AM05 predicts that a neutral Pd vacancy (VPd) (site 2 of 3) in Ca2Pd4Ga3Sb (P-4m2, #115) (30-atom host supercell, chemical potentials taken from the elemental phases) (remark: doubtful: it includes the strain energy of another functional's geometry) has a defect formation energy of 1.24 eV.
In experiments on bulk CrB2 (P6/mmm), the band gap is 0 eV (a metal, no gap). PBEsol+DMFT predicts that AlB2-type CrB2 (10-11) (P6/mmm, #191) (film 3.9 angstroms in thickness) has a calculated band gap of 0.00 eV.